We ran HSE06 hybrid DFT on TaMoN (P4/nmm) (at 6 GPa) and found that its DOS within ~0.2 eV of E_F is 0.193 states/eV per atom.
We ran HSE06+BSE on Pb2Zr3O8 (C2/m) (+1.5% biaxial strain in the (010) plane) and found that its refractive index at λ = 589 nm from the Bethe–Salpeter equation is 2.284.
We ran MACE-MPA-0+D3(BJ) (machine-learned potential) on PtPbO3 (Cmcm) and found that its G_H is 36.80 GPa, its isotropic Young's modulus in the Voigt–Reuss–Hill (VRH) scheme is 98.70 GPa, its Poisson's ratio ν_H in the Hill approximation is 0.341, its polycrystalline longitudinal sound velocity is 3.693 km s⁻¹, its shear sound speed (polycrystalline) is 1.815 km s⁻¹ and its Debye temperature from elastic constants is 255.6 K.
When FeIr3 (Pm-3m) (+1.6% uniaxial strain along [001]) is calculated with r2SCAN meta-GGA, the total magnetic moment per atom is 0.0 μB/atom.
We ran PBEsol+DMFT on TiTaRe3 (Fmm2) (at 10 GPa) and found that its max. long-lived d moment (PM state) is 0.063 μ_B, its largest instantaneous d-electron local moment is 1.594 μ_B and its quasiparticle mass enhancement is 1.023.
We ran r²SCAN+D3(BJ) on C6N12O16 (P21/c) (at 3 GPa) and found that its theoretical energy band gap is 2.8 eV.
We ran PET-OMat-S (machine-learned potential) on MnFe5Al6 (P4/mmm) and found that its mean atomic volume is 12 Å3/atom.
When PdNiZr2 (Pmc21) is calculated with mBEEF (remark: doubtful: it includes the strain energy of another functional's geometry), the formation energy per atom is -0.6 eV/atom.
We ran r²SCAN+D3(BJ) on skippenite (Bi2Se2Te) (R-3m) (+3.6% uniaxial strain along [0001]) and found that its median optical excitation energy is 2.600 eV, its ΔE vs. the undeformed cell is 2.931 meV per atom and its uniaxial stress (+ tensile, − compressive) is 0.819 GPa.
As measured, C5H6N2O5 (P-1) has a volume of 9.51 Å³/atom (298 K, diffraction). We ran r²SCAN+D3(BJ) on C5H6N2O5 (P-1) (remark: doubtful: the cell isn't fully relaxed) and found that its mean atomic volume is 9 Å3/atom.
We ran PET-MAD-S 1.6 (machine-learned potential) on NaCu2SbS4 (I-42m) and found that its G_H is 16.84 GPa, its isotropic Young's modulus in the Voigt–Reuss–Hill (VRH) scheme is 45.90 GPa, its single-crystal elastic constant C11 is 75.18 GPa, its single-crystal elastic constant C12 is 48.78 GPa, its single-crystal elastic constant C13 is 47.88 GPa and its single-crystal elastic constant C33 is 65.44 GPa.
We ran GAM on WAg4O5 (I4/m) (-1% biaxial strain in the (001) plane) and found that its ΔE vs. the undeformed cell is 1.205 meV per atom and its average in-plane normal stress (+ tensile, − compressive) is -0.890 GPa.
When Sn2Ge5Te7 (R-3m) is calculated with PET-OMAD-S (machine-learned potential), the single-crystal elastic constant C44 is 51.31 GPa, the Poisson's ratio ν_H in the Hill approximation is 0.254, the polycrystalline longitudinal sound velocity is 3.655 km s⁻¹, the shear sound speed (polycrystalline) is 2.098 km s⁻¹ and the Debye temperature from elastic constants is 231.1 K.
We ran r2SCAN meta-GGA on IrLa2Ba (R-3m) and found that its theoretical energy band gap is 0.0 eV.
We ran HSE06 hybrid DFT on SnAu2Mn (Fm-3m) (remark: doubtful: it includes the strain energy of another functional's geometry) and found that its formation energy per atom is -0.2 eV/atom.
When Zr8Ti (P6/mmm) is calculated with r2SCAN meta-GGA, the mean atomic volume is 22 Å3/atom.
When CuTiB (P-3m1) (-3% biaxial strain in the (0001) plane) is calculated with DFT (PBEsol), the ΔE vs. the undeformed cell is 21.40 meV per atom and the average in-plane normal stress (+ tensile, − compressive) is -10.12 GPa.
We ran PET-OMAD-S (machine-learned potential) on Al5In3P6As2 (R3m) (remark: without LO-TO splitting) and found that its highest optical phonon frequency at Γ is 440 cm^-1.
When Pd5CoC2 (C2) is calculated with HSE03, the mean atomic volume is 12 Å3/atom.
We ran optB88-vdW on W2NbTe6 (Cm) and found that its DOS within ~0.2 eV of E_F is 0.492 states/eV per atom.
When SnGe4Si7 (P3m1) is calculated with PET-OMat-S (machine-learned potential), the formation energy per atom is 0.1 eV/atom.
When Fe5CoNi (Cm) (-4.5% biaxial strain in the (100) plane) is calculated with optB88-vdW, the total magnetic moment per atom is 2.2 μB/atom.
We ran BLYP on Ni2TaZrSi4 (P4mm) and found that its DOS within ~0.2 eV of E_F is 0.680 states/eV per atom, its spin polarization P close to the Fermi level is -1.05 % and its largest local spin magnetic moment μ_spin is 0.136 μ_B.
When Al8P2As4BiSb (I-42m) is calculated with GFN1-xTB (tight binding) (remark: without LO-TO splitting), the highest optical phonon frequency at Γ is 383 cm^-1.
In the lab, S (native sulfur, Fddd) shows a band gap of 2.6 eV (approximate). We ran r²SCAN+D3(BJ) on S (C2/c) and found that its theoretical energy band gap is 2.2 eV.
We ran PBEsol+DMFT on RhCoAgF6 (P312) and found that its max. long-lived d moment (PM state) is 2.930 μ_B and its largest instantaneous d-electron local moment is 2.942 μ_B.
When Hf2S2SeTe (Pm) (Pm order with 60% unlike pairs) is calculated with r²SCAN+rVV10, the mean atomic volume is 25 Å3/atom.
We ran GLLB-SC on strontium aluminum niobate (Sr2AlNbO6) (Fm-3m) (+2.4% uniaxial strain along [111]) (remark: doubtful: the result may have an error that comes from the set-up or the analysis) and found that its orientationally averaged effective hole mass (harmonic average) is 1.441 m_e.
When Ga3In5Se8 (Pm) (on the lattice of In5Ga3S8) is calculated with r²SCANh, the theoretical minimum direct band gap is 1.866 eV.
We ran optPBE-vdW on Al2GaSb3 (P3m1) and found that its single-crystal elastic constant C33 is 103.2 GPa, its single-crystal elastic constant C44 is 22.37 GPa, its Poisson's ratio ν_H in the Hill approximation is 0.251, its hardness (Vickers, empirical estimate) is 4.220 GPa, its polycrystalline longitudinal sound velocity is 4.347 km s⁻¹ and its shear sound speed (polycrystalline) is 2.507 km s⁻¹.
When AgCu4Pd (F-43m) is calculated with rMS-RPBEl (remark: doubtful: it includes the strain energy of another functional's geometry), the formation energy per atom is 0.0 eV/atom.
Experimentally, unstrained In2Ba3O6 (I4/mmm) has a volume of 17.29 Å³/atom (diffraction). When In2Ba3O6 (I4/mmm) (-2.4% biaxial strain in the (001) plane) is calculated with DFT (PBEsol), the mean atomic volume is 17 Å3/atom.